r2SCAN+rVV10 gives lead ferrotantalate (Pmm2) (remark: not the ground state; doubtful: it includes the strain energy of another functional's geometry) an enthalpy of formation of -2.09 eV atom⁻¹.
DFT-r2SCAN gives intermetallic Li2Pt (P6/mmm) an enthalpy of formation of -0.55 eV atom⁻¹.
PET-OMAD-S (machine-learned potential) predicts that NbSiC2 (P-3m1) (remark: doubtful: it includes the strain energy of another functional's geometry) has an enthalpy of formation of 0.17 eV atom⁻¹.
DFT-PBE predicts that Ca2Hg2CTe (P-6) has an enthalpy of formation of 0.02 eV atom⁻¹.
DFT-r2SCAN predicts that In3AsSb2 (I-4m2) has an enthalpy of formation of -0.27 eV atom⁻¹.
PW91 gives V6PdSi (vanadium palladium silicide) (Pm-3) (remark: doubtful: it includes the strain energy of another functional's geometry) an enthalpy of formation of -0.28 eV atom⁻¹.
PBE+rVV10L predicts that Ge2BiSbTe5 (R3m) (remark: doubtful: it includes the strain energy of another functional's geometry) has an enthalpy of formation of -0.13 eV atom⁻¹.
optB88-vdW predicts that P-aurous bromide (remark: doubtful: it includes the strain energy of another functional's geometry) has an enthalpy of formation of -0.29 eV atom⁻¹. As measured, AuBr (P42/ncm) has a formation enthalpy of -14 kJ/mol, or -0.07255 eV/atom (powder, 298.15 K, evaluated thermochemical table).
DFT (LDA) predicts that intermetallic Fe5Co2Ni3 (P2/m) has an enthalpy of formation of 0.00 eV atom⁻¹.
DFT-PBEsol predicts that Ge3Sn (C2/m) has an enthalpy of formation of 0.07 eV atom⁻¹.
PBE+U predicts that Ba3SrNi2O6 (barium strontium nickel oxide) (Cc) has an enthalpy of formation of -2.34 eV atom⁻¹.
PET-OMAD-S (machine-learned potential) gives SiGe2N4 (P2_1/m) an enthalpy of formation of -0.54 eV atom⁻¹.